DFT results

PBE0+SOC run on Sc2Se3 in Pnma, +4.5% biaxial strain in the (001) plane, other dimensions held finished: calculated E_gap = 1.82 eV [lab value: unstrained Sc2Se3 (Fddd): band gap 2.13 eV]
PBEsol+SOC run on intermetallic CoPdAu2In in P3m1 (remark: not the ground state) finished: calculated E_gap = 0.00 eV
DFT (r2SCAN) run on ScBiS3 in P21/m finished: calculated E_gap = 1.42 eV
optB88-vdW run on Sn4SSe3 in Pmmm, on the lattice of Pb4SSe3 finished: calculated E_gap = 0.00 eV [lab value: unstrained Sn4SSe3 (alloy, Pnma): band gap 0.99 eV (77 K)]
DFT (r2SCAN) run on Al2GaN2Sb in P2_1, in the GaAl2N2As lattice finished: calculated E_gap = 1.28 eV
HSEsol run on RbLiHgF6 in P312 finished: calculated E_gap = 0.00 eV
PBE0 run on Rb4HgP2 (rubidium mercury phosphide) in R-3m finished: calculated E_gap = 2.01 eV
HISS run on SnGeSi4 in Cm finished: calculated E_gap = 1.08 eV
r2SCAN+rVV10 run on AlLaRu2Ge2 (aluminum lanthanum ruthenium germanide) in P4mm finished: calculated E_gap = 0.00 eV
DFT (LDA) run on OsSi4P4 in P1, [010] axis strained uniaxially by +3% finished: calculated E_gap = 1.37 eV
hybrid DFT (HSE06) run on T′-PdLa2O4 (remark: doubtful) finished: calculated E_gap = 0.59 eV
evGW@r2SCAN run on Ga2SnTe in I-42d finished: calculated E_gap = 0.78 eV
DFT (LDA) run on NiAs2 in C2/c, on the lattice of PdAs2 finished: calculated E_gap = 0.00 eV [lab value: unstrained NiAs2 (β, rammelsbergite, marcasite type, Pnnm): band gap 0.05 eV (ceramic, thermal gap, approximate, from data at 400-500 K, resistivity vs temperature)]
SCAN run on InAl2NAs2 in P3m1, -1% biaxial strain in the (0001) plane finished: calculated E_gap = 0.00 eV
DFT (r2SCAN) run on MgBi2F8 (magnesium bismuth fluoride) in C2/m finished: calculated E_gap = 5.41 eV
PBEsol+DMFT run on WNi3Zn2 in P4/mmm finished: calculated E_gap = 0.00 eV
BLYP+D3(BJ) run on InGa2Al2P5 (indium gallium aluminum phosphide) in I-4m2, in the InGa2Al2As5 lattice finished: calculated E_gap = 1.05 eV
DFT (r2SCAN) run on Ba6S5Te in C2/m, +4.5% shear strain between [001] and [010] finished: calculated E_gap = 2.27 eV
DFT (LDA) run on Zn2SrGeSi in I4mm finished: calculated E_gap = 0.00 eV
PBEsol+DMFT run on HRhS2 in Pmn21 finished: calculated E_gap = 0.68 eV
BEEF-vdW run on Mo2AsP in Imm2 finished: calculated E_gap = 0.00 eV
hybrid DFT (HSE06) run on ordered NaBr0.25Cl0.75 in Amm2 finished: calculated E_gap = 5.58 eV
PBEsol+DMFT run on NiBiTe (nickel bismuth telluride) in Pmn2_1 finished: calculated E_gap = 0.00 eV
DFT (LDA) run on LaInO3 (lanthanum indium oxide) in P6_3/mmc, -3% strain along the [11-20] axis, no transverse cell relaxation finished: calculated E_gap = 2.35 eV